Simulation summary

- NaAuSb (P6₃mc, hexagonal): r2SCAN ΔH_f -0.4 eV per atom
- TiPdP (P6̄2m, hexagonal): r2SCAN cell volume per atom 14 Å³ per atom
- beta-ReCl₄: r2SCAN density ρ 4.18 g/cm^3, signed distance to the hull of all other phases (positive above) -12 meV/atom, cohesive energy per atom 3.39 eV per atom
- TlSe-type TlInS2 (I4/mcm): r2SCAN ΔH_f -0.7 eV per atom
- Mg₃MnS₄ (Pm3̄m, cubic): r2SCAN ΔH_f -1.5 eV per atom
- K₂CO₃ (Pmmn, orthorhombic): r2SCAN density ρ 2.19 g/cm^3, signed distance to the hull of all other phases (positive above) 56 meV/atom, cohesive energy per atom 4.83 eV per atom; vs measured: K2CO3 (P21/c): density 2.43 g/cm³ (298 K)
- LaMnNi4 (Cmmm): r2SCAN highest magnetic moment on any atom 3.63 μ_B, J_s 0.64 T, absolute DOS spin polarization at E_F 46 %, magnetic energy difference ΔE = E_other − E_FM (lowest-energy other order) 26 meV per magnetic atom; vs measured: LaMnNi4 (alloy, P6/mmm): ordered moment 3.25 μB (for Mn, 30 K, neutron powder diffraction)
- NaNbN2 (I41/amd): r2SCAN ΔH_f -0.8 eV per atom
- NiTi₄S₈ (F4̄3m, cubic): r2SCAN calculated VBM–CBM gap 0.0 eV
- Ca₂TiSiO₆ (Fm3̄m, cubic): r2SCANh magnetic moment per atom 0.0 μB per atom
- NaVMoO₆ (Cm, monoclinic): r2SCAN ΔH_f -2.3 eV per atom
- Rb2PdF6 (Fm-3m): r2SCAN cell volume per atom 17 Å³ per atom; vs measured: volume 17.48 Å³/atom (diffraction)
- YTiTaO₆ (Pc, monoclinic): r2SCAN ΔH_f -3.5 eV per atom
- Rb₃CaY₃Se₇ (R3m, rhombohedral): r2SCAN+rVV10 ΔH_f -2.1 eV per atom
- KCoO₂ (C2/c, monoclinic): r2SCAN+U ΔH_f -1.3 eV per atom
- IrTe₆Br₃ (R3̄c, rhombohedral): r2SCAN+D4 density ρ 5.70 g/cm^3, signed distance to the hull of all other phases (positive above) 42 meV/atom